## As1 In4 P1 Sb2 (R3m), (0001)-plane biaxial strain: -1.5%
PBE results
remark: doubtful
D(E) averaged from about 0.2 eV below to about 0.2 eV above E_F: 0.051 states/eV per atom

## Ni4 Si1 Sn1 (P-6m2)
revTPSS results
D(E) averaged from about 0.2 eV below to about 0.2 eV above E_F: 0.603 states/eV per atom

## TaPtS4 (P2/m)
rSCAN results
D(E) averaged from about 0.2 eV below to about 0.2 eV above E_F: 0.549 states/eV per atom

## Br2 Cu1 (C2/m), (001)-plane biaxial strain: -0.8%
r2SCAN+D3(BJ) results
D(E) averaged from about 0.2 eV below to about 0.2 eV above E_F: 0.686 states/eV per atom
Fermi-surface average of v_F: 3.403 10⁵ m/s
energy relative to the unstrained structure: 0.721 meV/atom
average in-plane normal stress (+ tensile, − compressive): -0.530 GPa

## C1 Hf1 Si1 Ti1 (R3m), +4.5% (0001) biaxial strain, out-of-plane dimension fixed
PBEsol results
D(E) averaged from about 0.2 eV below to about 0.2 eV above E_F: 0.497 states/eV per atom
Fermi-surface average of v_F: 4.265 10⁵ m/s

## Hg2STe (R-3m)
PBE results
D(E) averaged from about 0.2 eV below to about 0.2 eV above E_F: 0.560 states/eV per atom
Fermi-surface average of v_F: 5.309 10⁵ m/s

## Al1 La2 Mn1 O6 (C2/m)
revPBE results
D(E) averaged from about 0.2 eV below to about 0.2 eV above E_F: 0.134 states/eV per atom
spin polarization near E_F: 100 %
maximum local spin moment: 3.493 μB

## Co2RuAl (Fm-3m), on the lattice of Co2FeAl
PW91 results
D(E) averaged from about 0.2 eV below to about 0.2 eV above E_F: 0.787 states/eV per atom
Fermi-surface average of v_F: 2.702 10⁵ m/s
spin polarization near E_F: -25.06 %
maximum local spin moment: 1.404 μB

## B4 Mo1 Ti1 (Pmmm)
PBE results
D(E) averaged from about 0.2 eV below to about 0.2 eV above E_F: 0.335 states/eV per atom

## Os1 P1 Ti1 (P-62m)
AM05 results
D(E) averaged from about 0.2 eV below to about 0.2 eV above E_F: 0.715 states/eV per atom

## Ga1 Sn1 (I-4m2)
PBE results
D(E) averaged from about 0.2 eV below to about 0.2 eV above E_F: 0.534 states/eV per atom
Fermi-surface average of v_F: 10.93 10⁵ m/s

## Hg1 Se3 Zn2 (Immm), under 7.5 GPa pressure
vdW-DF-cx results
D(E) averaged from about 0.2 eV below to about 0.2 eV above E_F: 0.352 states/eV per atom

## Mn1 Si1 (F-43m)
r2SCAN results
D(E) averaged from about 0.2 eV below to about 0.2 eV above E_F: 0.470 states/eV per atom
Fermi-surface average of v_F: 5.773 10⁵ m/s
spin polarization near E_F: -5.68 %
maximum local spin moment: 3.181 μB
observed: Mn1 Si1 (cubic B20, P213): ordered moment = 0.4 μB (for Mn, 0 K)

## Al1 As1 In2 Sb2 (P3m1), (0001)-plane biaxial strain: -0.8%
PBE results
remark: doubtful
D(E) averaged from about 0.2 eV below to about 0.2 eV above E_F: 0.051 states/eV per atom

## S5 Sb1 Ta1 (I4mm)
PBE results
D(E) averaged from about 0.2 eV below to about 0.2 eV above E_F: 0.435 states/eV per atom

## Hf2 N5 Ti1 Zr2 (R-3m)
SCAN results
remark: doubtful: the k-mesh, or the interpolation on it, may be too coarse
D(E) averaged from about 0.2 eV below to about 0.2 eV above E_F: 0.351 states/eV per atom

## Co1 Pd2 Rh1 (C2/m)
PBEsol results
D(E) averaged from about 0.2 eV below to about 0.2 eV above E_F: 1.327 states/eV per atom
Fermi-surface average of v_F: 2.899 10⁵ m/s
spin polarization near E_F: -32.06 %
maximum local spin moment: 2.040 μB

## Mo2 W1 (P-3m1)
PBEsol results
D(E) averaged from about 0.2 eV below to about 0.2 eV above E_F: 0.552 states/eV per atom
Fermi-surface average of v_F: 7.646 10⁵ m/s

## N3 Nb1 Ti2 (P-3m1), (0001)-plane biaxial strain: -1.5%
PBEsol results
D(E) averaged from about 0.2 eV below to about 0.2 eV above E_F: 0.444 states/eV per atom

## Co2 Cu3 Ni3 (P4mm)
PBEsol results
remark: doubtful
D(E) averaged from about 0.2 eV below to about 0.2 eV above E_F: 1.058 states/eV per atom

## CoAg (P-6m2), -3.6% uniaxial strain along [1-100], other dimensions held
PBEsol results
D(E) averaged from about 0.2 eV below to about 0.2 eV above E_F: 1.149 states/eV per atom
Fermi-surface average of v_F: 2.983 10⁵ m/s
spin polarization near E_F: -74.94 %
maximum local spin moment: 1.729 μB
σ_uniaxial (tensile > 0): -10.06 GPa

## ZrVN2 (R-3m)
PBEsol results
D(E) averaged from about 0.2 eV below to about 0.2 eV above E_F: 0.485 states/eV per atom
Fermi-surface average of v_F: 4.501 10⁵ m/s

## Bi1 Na2 O6 Ta1 (P4/mmm), under uniaxial strain of +2% in the [100] direction, other dimensions fixed
PBE results
remark: doubtful
D(E) averaged from about 0.2 eV below to about 0.2 eV above E_F: 0.173 states/eV per atom

## Ag1 Ca1 Ga1 Sb2 (P3m1), (10-10)-plane biaxial strain: +0.5%
PBEsol results
D(E) averaged from about 0.2 eV below to about 0.2 eV above E_F: 0.287 states/eV per atom
energy relative to the unstrained structure: 0.143 meV/atom
average in-plane normal stress (+ tensile, − compressive): 0.237 GPa